Computed values

Within r²SCAN+SOC, Sc4PtAg3 in P4/mmm is found to have a formation enthalpy of -0.55 eV per atom.
Ti2SiC in P4/mmm was studied in LDA, where its second-order elastic constant C13 equals 69.24 GPa, its second-order elastic constant C33 equals 392.8 GPa, its second-order elastic constant C44 equals 56.36 GPa, its Poisson's ratio νH in the Hill approximation equals 0.281, its longitudinal sound velocity vl (polycrystalline) equals 8.189 km/s and its shear sound speed (polycrystalline) equals 4.518 km/s.
Within PBEsol, ordered CuIn0.5Al0.5S1.5Se0.5 in P1 is found to have a conduction-band effective mass of 0.12 m₀.
Within r2SCAN, Ruddlesden–Popper Ti2Sr3O7 (+1.6% (001) biaxial strain, out-of-plane dimension fixed) is found to have a strain-induced change in total energy of 7.294 meV per atom and a half-trace of the in-plane stress tensor (compression negative) of 5.416 GPa.
HfZr2C2 in C2/m was studied in vdW-DF3-opt1, where its average volume per atom equals 15.2 Å³/atom.
Within r2SCAN, AlLaSi2 in P-3m1 is found to have an average volume per atom of 21.7 Å³/atom. In the lab, it shows a volume of 21.80 Å³/atom (diffraction).
Within r2SCAN, AgLuRb2Cl6 in Fm-3m is found to have an average volume per atom of 29.2 Å³/atom.
Within HSE06, In4AuNi in P4/mmm is found to have an average DOS within approximately ±0.2 eV of the Fermi level of 0.303 states/eV per atom, a Voigt–Reuss–Hill shear modulus of 35.34 GPa, a Young's modulus (Voigt–Reuss–Hill average) of 92.60 GPa, a second-order elastic constant C11 of 125.2 GPa, a second-order elastic constant C12 of 57.39 GPa and a second-order elastic constant C13 of 61.92 GPa.